First-principles data

We ran DFT (LDA) on YAlN2 (P3m1) (in the unit cell of InAlN2) and found that its calculated lowest direct band-gap energy E_dir is 2.295 eV.
When alpha-LiAlO2 (R-3m) (-0.5% uniaxial strain along [0001]) is calculated with DFT-r2SCAN, the lowest optical-branch frequency at the BZ center (negative for an imaginary mode) is 264.1 1/cm and the direction-averaged optical dielectric constant is 2.912.
When In2PBr (Pmn21) (+1.5% strain applied along the [100] axis) is calculated with PBE+D3(BJ), the strain-induced change in total energy is 1.066 meV atom⁻¹ and the stress along the uniaxial loading direction (positive for tension) is 0.763 GPa.
When MgCd2SSe2 (Imm2) (ε_biax = -3.6% in the (001) plane) is calculated with HSE03, the calculated lowest direct band-gap energy E_dir is 1.901 eV.
We ran AM05 on Si5C3Ge2 (R3m) (external pressure of 1.5 GPa) and found that its mean atomic volume is 15.2 Å3/atom.
We ran DFT-PBEsol on BaAl2HfO6 (R32) and found that its enthalpy of formation is -2.99 eV/atom.
We ran DFT-r2SCAN on InGaAlAs3 (P3m1) and found that its enthalpy of formation is -0.47 eV/atom.
When CoAuSn2 (P-3m1) is calculated with DFT-PBE (remark: without LO-TO splitting), the highest phonon wavenumber at q = 0 (without LO–TO splitting) is 209 1/cm.
We ran DFT-r2SCAN on Mg14AgSb (P-6m2) and found that its mean density of states in a window of roughly ±0.4 eV centred on E_F is 0.347 states/eV per atom.
When MnSbO3 (C2/c) (ferromagnetic order) is calculated with DFT-PBE, the mean atomic volume is 12.9 Å3/atom.
When caesium germanium chloride (Pm-3m) (in the unit cell of CsGeBr3) is calculated with CHGNet 0.3.0 (machine-learned potential), the isotropic shear modulus μ (Hill approximation) is 9.86 GPa, the Young's modulus E in the Hill approximation is 25.62 GPa, the elastic stiffness coefficient c11 is 43.23 GPa, the elastic stiffness coefficient c12 is 10.36 GPa, the elastic stiffness coefficient c44 is 6.91 GPa and the VRH Poisson's ratio is 0.300.
When Cd2HgS3 (P3m1) ((0001) biaxial strain, ε_∥ = +2%, ε_⊥ = 0) is calculated with DFT-PBE, the lowest optical-branch frequency at the BZ center (negative for an imaginary mode) is 26.55 1/cm.
When a 2D sheet of HfZrSeS3O2 (in-plane ε_xx = ε_yy = +2%) is calculated with GLLB-SC, the average electron effective mass is 0.82 mₑ.
When Al8C3N4 (R-3m) at ambient pressure is measured, the volume is 10.93 Å³/atom (diffraction). We ran DFT-PBE on Al8C3N4 (R-3m) (external pressure of 2.5 GPa) and found that its mean atomic volume is 11.1 Å3/atom.
When InGaAlP3 (Imm2) (in the unit cell of InGaAlAs3) is calculated with DFT-PBEsol, the average distance from each atom to its closest neighbor is 2.491 angstrom and the avg. NN distance at the P site (4 neighbors) is 2.517 angstrom.
When Si3Ge3N8 (Pm) (ε_biax = -2.4% in the (001) plane) is calculated with PET-OMat-S (machine-learned potential), the strain-induced change in total energy is 17.01 meV atom⁻¹ and the avg. in-plane stress (+ = tension) is -10.01 GPa.
When wolframite nickel(II) tungstate is calculated with DFT-r2SCAN, the average electron effective mass is 1.02 mₑ.
We ran HSE06@PBE on Pb2BiNbO6 (Pmm2) (in the unit cell of Ba2BiNbO6) and found that its calculated electronic band gap is 2.29 eV.
When Na2PtH6 (Fm-3m) (ε_biax = +3% in the (001) plane) is calculated with GW (G₀W₀@PBE), the calculated electronic band gap is 5.73 eV.
We ran DFT-r2SCAN on Al6P5As (Cm) (on the lattice of Ga6P5As) (remark: doubtful) and found that its average electron effective mass is 0.32 mₑ.
When Ba2ZrTiO6 (Fm-3m) (-0.5% strain applied along the [001] axis) is calculated with DFT-PBEsol, the strain-induced change in total energy is 0.312 meV atom⁻¹ and the stress along the uniaxial loading direction (positive for tension) is -1.406 GPa.
We ran PBE+D3(BJ) on TiSnSe4 (P-3m1) and found that its density is 5.747 g/cm³, its average distance from each atom to its closest neighbor is 2.637 angstrom, its unit-cell edge length a is 3.683 angstrom, its unit-cell edge length c is 11.87 angstrom and its avg. NN distance at the Ti site (6 neighbors) is 2.586 angstrom.
We ran DFT-PBE on Sr2RhO2S2 (Imm2) (ε_biax = +3% in the (001) plane) and found that its mean density of states in a window of roughly ±0.2 eV centred on E_F is 0.564 states/eV per atom, its spin polarization near the Fermi level is -58.17 %, its largest atomic spin magnetic moment is 0.457 Bohr magnetons, its strain-induced change in total energy is 15.04 meV atom⁻¹ and its avg. in-plane stress (+ = tension) is 3.954 GPa.
When LiBiHf2O6 (I-42m) is calculated with DFT-PBEsol, the calculated lowest direct band-gap energy E_dir is 2.324 eV.